{"compound": "SnSiC2", "space_group": "P63mc, no. 186", "method": "PET-OMAD-S+D3(BJ) (machine-learned potential)", "mean atomic volume [Å³ per atom]": 12.8}
{"compound": "In6P5As", "space_group": "C222", "system": "+2.4% biaxial strain in the (001) plane, other dimensions held", "method": "GGA-PBEsol", "remark": "doubtful: the gap is so narrow that the bands may be crossed or inverted", "calculated band gap [eV]": 0.07}
{"compound": "β-HgS", "method": "GGA-PBE", "mean atomic volume [Å³ per atom]": 27.1, "measured": "volume = 25.05 Å³/atom (diffraction)"}
{"compound": "Ni2In-type SnMn2", "system": "-0.5% uniaxial strain along [1-100]", "method": "GGA-PBE", "density of states within about 0.2 eV of the Fermi energy [states/eV per atom]": 0.627, "spin polarization near the Fermi level [%]": -5.57, "largest atomic spin magnetic moment [μ_B]": 3.023, "elastic strain energy [meV per atom]": 0.158, "tension-positive uniaxial stress [GPa]": -0.659}
{"compound": "Zn5MgSTe5", "space_group": "P3m1, no. 156", "method": "PET-MAD-S 1.6 (machine-learned potential)", "bulk modulus B [GPa]": 47}
{"compound": "CuInNF", "space_group": "R3m", "method": "PBE+D3(BJ)", "mean atomic volume [Å³ per atom]": 13.0}
{"compound": "Pb4SSe2Te", "space_group": "Pmmm, no. 47", "method": "PET-OMat-S (machine-learned potential)", "mean atomic volume [Å³ per atom]": 30.6}
{"compound": "FeRuBi2O6", "space_group": "C2/m, no. 12", "method": "GGA-PBE", "density of states within about 0.2 eV of the Fermi energy [states/eV per atom]": 0.546, "spin polarization near the Fermi level [%]": -52.68, "largest atomic spin magnetic moment [μ_B]": 3.320}
{"compound": "Ni11Ge2Te4", "space_group": "P4mm", "system": "+2% biaxial strain in the (001) plane", "method": "rVV10", "density of states within about 0.4 eV of the Fermi energy [states/eV per atom]": 0.757, "elastic strain energy [meV per atom]": 2.488, "half-trace of the in-plane stress tensor (compression negative) [GPa]": 0.888}
{"compound": "SnSe2", "system": "sheet, +1.2% uniaxial strain in its plane, at right angles to a shortest lattice vector", "method": "PET-OMat-S (machine-learned potential)", "elastic strain energy [meV per atom]": 1.005, "σ2D (uniaxial, tensile positive) [N/m]": 0.610}
{"compound": "Co3NiSi8", "space_group": "Cmmm, no. 65", "method": "GGA-PBE", "ρ [g cm⁻³]": 4.939, "mean nearest-neighbour (NN) spacing [angstrom]": 2.313, "unit cell dimension a [angstrom]": 7.585, "b-axis length [angstrom]": 10.75, "lattice parameter c [angstrom]": 3.796, "mean distance between the nickel site and the 8 closest atoms [angstrom]": 2.348}
{"compound": "Hf2SrCaO6", "space_group": "Pmm2, no. 25", "method": "GGA-PBE", "lowest zone-center optical phonon frequency (negative if imaginary) [1/cm]": 67.09}
{"compound": "VNb4C5", "space_group": "R-3m, no. 166", "system": "+1% biaxial strain in the (11-20) plane", "method": "MACE-MPA-0 (machine-learned potential)", "elastic strain energy [meV per atom]": 3.924, "half-trace of the in-plane stress tensor (compression negative) [GPa]": 5.653}
{"compound": "Ba3SrNb2O9", "space_group": "P-3m1", "system": "+1.5% biaxial strain in the (0001) plane", "method": "GGA-PBE", "unit cell dimension a [angstrom]": 6.097, "lattice parameter c [angstrom]": 7.623, "ρ [g cm⁻³]": 5.612, "mean nearest-neighbour (NN) spacing [angstrom]": 2.194, "minimum first-shell distance around Sr [angstrom]": 2.430, "longest center-to-vertex distance in the Sr coordination polyhedron [angstrom]": 2.430}
{"compound": "ScBr2", "space_group": "Fm-3m, no. 225", "method": "r2SCAN meta-GGA", "density of states within about 0.2 eV of the Fermi energy [states/eV per atom]": 2.006, "avg. Fermi velocity vF [10⁵ m/s]": 1.152}
{"compound": "TaSbS5", "space_group": "I4mm, no. 107", "method": "GGA-PBEsol", "heat of formation [eV atom⁻¹]": -0.15}